Simulation summary

CdSb (Pbca)
functional: PBE
V/N: 30.2 A^3/atom
experiment: volume 28.46 Å³/atom (diffraction)

hcp Pd (P63/mmc)
functional: BLYP
V/N: 16.4 A^3/atom
experiment: Pd (Fm-3m): volume 14.75 Å³/atom (diffraction)

Ta6Mo (C2/m)
functional: PBEsol
V/N: 17.3 A^3/atom

MgInAl₁₀ (C2/m)
functional: MACE-MPA-0 (machine-learned potential)
V/N: 17.6 A^3/atom

RuNiSnSi (Pmn2₁)
functional: r2SCAN
V/N: 15.6 A^3/atom

Ge₂NPO (Cc)
functional: MACE-MPA-0 (machine-learned potential)
V/N: 17.1 A^3/atom

PbZnO2 (P21/m)
functional: MACE-MPA-0+D3(BJ) (machine-learned potential)
V/N: 16.6 A^3/atom

Fe₂O₃ (R3̄c)
functional: MACE-MPA-0 (machine-learned potential)
V/N: 10.9 A^3/atom
experiment: Fe2O3 (C2/c): volume 10.07 Å³/atom (293 K, diffraction)

fluorite-type Al₂Cu
functional: PBEsol
V/N: 15.7 A^3/atom
experiment: Al2Cu (I4/mcm): volume 14.96 Å³/atom (diffraction)

niningerite (MgS)
functional: PBEsol
V/N: 17.4 A^3/atom
experiment: volume 17.61 Å³/atom (diffraction)

ZrTiInN (P-6m2)
functional: SevenNet-0 (machine-learned potential)
V/N: 16.1 A^3/atom

SiGe7 (R3)
functional: PET-OMAD-S (machine-learned potential)
V/N: 20.4 A^3/atom

Hf₄AgIn (C2/m)
functional: PET-OMAD-S (machine-learned potential)
V/N: 20.8 A^3/atom

HfTaSe₄ (C2/m)
functional: PBE+D3(BJ)
V/N: 22.4 A^3/atom

W₃MoS₅Te₂Se (Pm)
functional: rev-vdW-DF2
V/N: 20.4 A^3/atom

CuAu-I Al₀.₅In₀.₅As
functional: LDA
V/N: 24.7 A^3/atom

4H-SnS2 (P63mc)
functional: PET-MAD-S 1.6+D3(BJ) (machine-learned potential)
V/N: 23.0 A^3/atom

Ru₂CoRh₃ (P3m1)
functional: PET-OMat-S (machine-learned potential)
V/N: 13.5 A^3/atom

Cr3Si-type Mo₃Al
functional: LDA
V/N: 14.7 A^3/atom

ordered Hf₀.₅Zr₀.₅Cl₄ (P1̄)
functional: PBE+D3(BJ)
V/N: 27.4 A^3/atom

La₄Mn₇CoGe₄ (R3m)
functional: LDA
V/N: 18.1 A^3/atom

Be₃La₂As₄ (P6̄m2)
functional: PBE
V/N: 24.5 A^3/atom

chalcopyrite CdGeAs2 (I-42d)
functional: PET-MAD-S 1.6 (machine-learned potential)
V/N: 25.3 A^3/atom

CoFe₂ (Cmmm)
functional: PET-OMat-S (machine-learned potential)
V/N: 11.5 A^3/atom